Benchmark for AgZn2GaSe4 (I-42m)

Lattice constant c: calculated: r²SCAN 11.21 Å; HSE 11.26 Å | measured: 11.337 Å (polycrystal, powder X-ray diffraction)
Lattice constant a: calculated: HSE 5.852 Å; r²SCAN 5.824 Å | measured: 5.724 Å (polycrystal, powder X-ray diffraction)